Simulation summary

PBEsol predicts that rock-salt CdS (Fm-3m) (+4.5% uniaxial strain along [001]) has an atomic volume of 20.1 Å³/atom. Experiment gives unstrained CdS (F-43m) a volume of 24.81 Å³/atom (diffraction).

PBEsol gives c-boron arsenide an atomic volume of 13.7 Å³/atom. Measurements on BAs (F-43m) find a volume of 13.63 Å³/atom (diffraction).

PBEsol gives Al$_{6}$PAs$_{4}$Sb (P3m1) an atomic volume of 23.4 Å³/atom.

SOGGA predicts that Mo$_{3}$W (Fm$\bar{3}$m) has an atomic volume of 15.4 Å³/atom.

PBEsol gives ZrSiSb$_{2}$ (Amm2) an atomic volume of 21.6 Å³/atom.

PBEsol gives K2H2IBr3 (P3m1) an atomic volume of 37.9 Å³/atom.

LDA gives orthorhombic cadmium diphosphide an atomic volume of 22.2 Å³/atom. In experiments on it, the volume is 23.07 Å³/atom (diffraction).

PBEsol gives NbCoNiAl (F$\bar{4}$3m) (pressurized to 1.5 GPa) an atomic volume of 12.8 Å³/atom.

r2SCAN+D3(BJ)-ATM+SOC predicts that Nb$_{2}$AuC (R$\bar{3}$m) (+1.5% biaxial strain parallel to (10$\bar{1}$0)) has an atomic volume of 15.1 Å³/atom.

HSE06 predicts that LaAuGe (P$\bar{6}$m2) has an atomic volume of 24.1 Å³/atom. Measurements on LaAuGe (P63mc) find a volume of 23.45 Å³/atom (diffraction).

HSE06 predicts that MgTi$_{2}$CSn (P4/mmm) has an atomic volume of 15.4 Å³/atom.

PBEsol predicts that RbC2N2Br (C2/m) (-0.75% biaxial strain in the (001) plane) has an atomic volume of 28.2 Å³/atom.